DFT results

revPBE run on nickel monosilicide, film with its surfaces parallel to the (001) planes, ≈8 Å thick, Si → Ge substitution at the outermost Si sites finished: E_vac − EF = 4.39 eV
DFT-PBE run on TaAgS3 (space group Cmcm), phosphorus incorporated on the sulfur sublattice (PS) (4-fold site), dopant: P, 16.7% (remark: doubtful) finished: density of states within about 0.4 eV of the Fermi energy = 0.251 states/eV per atom
DFT-PBEsol run on MnCdS2(100) (space group Pmn2_1), 4.1 Å thick film finished: total magnetic moment per atom = 1.25 μ_B/atom
PET-OMat-S (machine-learned potential) run on B2 AlIr(110), 6.3 Å thick film finished: surface energy σ = 1.89 J/m2
rSCAN run on calcium digermanide (space group P-3m1), titanium incorporated on the calcium sublattice (TiCa), 1 in every 9 substituted (remark: doubtful: it includes the strain energy of another functional's geometry) finished: ΔE_sub = 1.71 eV
DFT (r2SCAN) run on SnHfPb2Ag4Se8 (space group C2) (remark: doubtful: it includes the strain energy of another functional's geometry) finished: formation enthalpy = -0.49 eV/atom
DFT-PBE run on Si3C2Ge(100) (space group Imm2), 7.8 Å thick film finished: calculated electronic band gap = 0.19 eV
DFT-PBE run on ilmenite-type zinc metastannate(0001), 4.8 Å thick film finished: calculated min. direct gap = 2.393 eV; vs experimental value: bulk ZnSnO3 (R-3): optical gap 3.7 eV (at an unstated temperature, by optical absorption)
optB86b-vdW run on alpha-quartz SiO2 (space group P3121), N substituting for O, 1 in 18 finished: total spin magnetic moment of the cell = 1 μ_B, largest single-site spin moment (m_max) = 0.538 μ_B
WC run on ZnHg2Te3 (space group C2) finished: calculated electronic band gap = 0.24 eV
MACE-MPA-0 (machine-learned potential) run on Rh3Hf3SiGe2 (space group P-6) finished: average volume per atom = 16.5 Å³/atom
DFT-PBEsol run on WS2 (space group P63/mmc), Ga substituting for W, 12.5% Ga (remark: doubtful) finished: total spin magnetic moment of the cell = 0.000 μ_B, largest single-site spin moment (m_max) = 0.000 μ_B
DFT (LDA) run on InFe3O4Cl4, sheet (remark: not the ground state) finished: calculated electronic band gap = 0.00 eV
DFT-PBEsol run on TiZrSeSO4, two-dimensional (2D) nanosheet (remark: doubtful) finished: IP = 5.71 eV
revPBE run on Au4Pd(001) (space group C2/m), 18.0 Å thick film finished: density of states within about 0.2 eV of the Fermi energy = 0.333 states/eV per atom
DFT-PBE run on Si3C5 (space group P-43m) (remark: doubtful: it includes the strain energy of another functional's geometry) finished: enthalpy of mixing ΔH_mix with respect to pure Fd-3m carbon and Fd-3m silicon = 151.3 meV per atom